Calculated properties

ε-FeSi (space group P213, No. 198), +0.8% [111] uniaxial strain by HSE03 (remark: doubtful: the step to a band edge, which was taken from another method's bands, may not hold here) => calculated E_gap 1.21 eV [observed: unstrained FeSi (P213): band gap 0.06 eV (electrical transport)]